Computed values

## Rb2Ga2O(PO4)2 (P-1)
r2SCAN + SOC results
r2SCAN+SOC band gap: 4.79 eV

## GeO2 (P6322)
r2SCAN + SOC results
r2SCAN+SOC band gap: 4.12 eV
measured: GeO2 (rutile, P42/mnm): band gap = 4.68 eV (10 K, optical absorption)

## P2Se (Pm)
r2SCAN + SOC results
r2SCAN+SOC band gap: 0.87 eV

## C16H20O3 (P-1)
r2SCAN + SOC results
r2SCAN+SOC band gap: 2.16 eV

## BaZn2(BO3)2 (P-1)
r2SCAN + SOC results
r2SCAN+SOC band gap: 3.73 eV

## ZnBeSe2 (Pmn21)
r2SCAN + SOC results
r2SCAN+SOC band gap: 2.88 eV

## Ba7Hf(BO3)6 (R-3)
r2SCAN + SOC results
r2SCAN+SOC band gap: 4.89 eV

## Tl4ScBr7 (C2/m)
r2SCAN + SOC results
r2SCAN+SOC band gap: 2.37 eV

## K2Sn2S3 (I213)
r2SCAN + SOC results
r2SCAN+SOC band gap: 1.08 eV

## C5H5ON3 (P-1)
r2SCAN + SOC results
r2SCAN+SOC band gap: 2.51 eV

## Ag2HgSiSe3S (Cm)
r2SCAN + SOC results
r2SCAN+SOC band gap: 0.64 eV

## thorite (thorium silicate)
r2SCAN + SOC results
r2SCAN+SOC band gap: 5.62 eV

## KSrBiHfO6 (F-43m)
r2SCAN + SOC results
r2SCAN+SOC band gap: 2.19 eV

## C4H2O4N2 (P21/c)
r2SCAN + SOC results
r2SCAN+SOC band gap: 2.50 eV

## BaZn(SeO3)2 (P21/c)
r2SCAN + SOC results
r2SCAN+SOC band gap: 4.28 eV
measured: BaZn(SeO3)2 (monoclinic): optical gap = 3.8 eV